DFT results

Compound  Symmetry  Functional  Remark  Highest-frequency Γ mode without LO–TO splitting [cm^-1]  experimental value
Cs$_2$K(CO$_3$)$_2$  C2/m  r²SCAN  without LO-TO splitting  1353  -
Er$_2$Mn$_2$O$_7$  Fd$\bar{3}$m  r²SCAN+U  without LO-TO splitting  718  highest zone-centre phonon 596 cm⁻¹ (powder, Raman)
RbV(HPO$_3$)$_2$  Cmc2$_1$  r²SCAN+U  without LO-TO splitting  2556  -
Ba$_3$Sr$_3$As$_4$P$_2$  P$\bar{6}$2m  r²SCAN+rVV10  without LO-TO splitting  444  -
Cs4CaMg3F12  R-3m  r²SCAN  without LO-TO splitting  547  -
Ba2AlNbS6  R-3m  r²SCAN  has imaginary modes; without LO-TO splitting  438  -
BaSe$_2$S  P$\bar{4}$2$_1$m  r²SCAN+rVV10  without LO-TO splitting  364  -
CuIn$_5$Se$_8$  P$\bar{4}$2m  r²SCAN+rVV10  without LO-TO splitting  235  -